{"compound": "Cs3AuO", "space_group": "P6_3/mmc, #194", "method": "r²SCANh", "calculated minimum vertical gap between the valence and conduction bands [eV]": 2.38, "calculated band gap with SOC [eV]": 2.29, "ρ [g/cm3]": 5.37, "energy above the lowest-energy combination of other phases [meV atom⁻¹]": -26}
{"compound": "VN", "space_group": "P6_3/mmc, #194", "system": "(20-23) slab", "method": "r2SCAN meta-GGA", "work function [eV]": 3.96, "experiment": "VN (Fm-3m): work function = 2.75 eV (thermionic emission)"}
{"compound": "CuNiPtO4", "space_group": "P4122", "method": "r²SCAN+U", "formation energy [eV atom⁻¹]": -0.88}
{"compound": "Rh2Sn6Ge", "space_group": "P6_3/mmc, #194", "method": "r2SCAN meta-GGA", "net magnetization [μ_B/atom]": 0.00}
{"compound": "MnWO4", "space_group": "I4_1md, #109", "method": "r²SCAN+U", "volume per atom [Å3/atom]": 11.7, "experiment": "MnWO4 (P2/c): volume = 11.50 Å³/atom (diffraction)"}
{"compound": "LiSiBO4", "space_group": "I-4", "method": "r2SCAN meta-GGA", "formation energy [eV atom⁻¹]": -2.77}
{"compound": "Ba4CoO4S", "space_group": "P3m1, #156", "system": "(01-12) slab", "method": "r2SCAN meta-GGA", "remark": "may be polar", "surface energy γ [J/m²]": 0.58}
{"compound": "NaLiNb2O4", "space_group": "P-3m1", "method": "r2SCAN meta-GGA", "bulk modulus B [GPa]": 165}
{"compound": "V5CoGa4", "space_group": "P4/m", "system": "double counting: fixed, bands: pbesol, kelvin: 600", "method": "PBEsol+DMFT at 600 K with a fixed double counting, paramagnetic", "paramagnetic DMFT band gap [eV]": 0.0, "m*/m_band (DMFT)": 1.61, "Sommerfeld coefficient γ per formula unit from DMFT [mJ/(mol K²)]": 35.5, "largest long-lived local moment along one axis in paramagnetic DMFT [μ_B]": 0.67, "largest single-axis instantaneous local moment from dynamical mean-field theory [μ_B]": 1.91}
{"compound": "La2Mg3Ge3", "space_group": "Pnma", "method": "r2SCAN meta-GGA", "volume per atom [Å3/atom]": 25.2}
{"compound": "Cu5O4F", "space_group": "P1, #1", "method": "r2SCAN meta-GGA", "net magnetization [μ_B/atom]": 0.00}
{"compound": "ErRuO4", "space_group": "P-1, #2", "method": "r2SCAN meta-GGA", "formation energy [eV atom⁻¹]": -2.34}